Formula & Space group & Theory & Remark & Result & measured \\
\hline
wurtzite CdO & P63mc & HSE & without LO-TO splitting & highest optical phonon frequency at Γ 456 cm^-1 & CdO (rocksalt, Fm-3m): highest zone-centre phonon 262 cm⁻¹ (infrared measurements) \\
CaSiF6 & Fm-3m & AM05 & - & calculated direct band gap 7.636 eV & - \\
K$_3$Cs$_3$TeS$_2$Se$_3$ & R3 & HISS & - & elastic tensor component C$_{44}$ 7.74 GPa; highest zone-center phonon frequency of the computed cell 394.4 cm^-1; ν (Hill average) 0.285; polycrystalline P-wave velocity 2.730 km/s; polycrystalline shear wave velocity 1.496 km/s; elastic Debye temperature θ$_D$ 144.9 K & - \\
Mn$_2$PtFe$_3$ & Cmmm & MACE-MPA-0 (machine-learned potential) & - & enthalpy of formation -0.03 eV per atom & - \\
SrNa$_2$SiO$_4$ & I$\bar{4}$2m & r²SCAN & - & enthalpy of formation -2.71 eV per atom & - \\
HgCu$_2$GeS$_3$Se & Cm & GGA-PBEsol & - & atomic volume 20.2 A^3/atom & - \\
Al$_2$AgLiTe$_4$ & I$\bar{4}$ & HSE & - & calculated bandgap 2.72 eV & - \\
ZnRuNbHf & I4/mmm & HSE & - & polycrystalline P-wave velocity 4.706 km/s; polycrystalline shear wave velocity 2.244 km/s; elastic Debye temperature θ$_D$ 294.4 K & - \\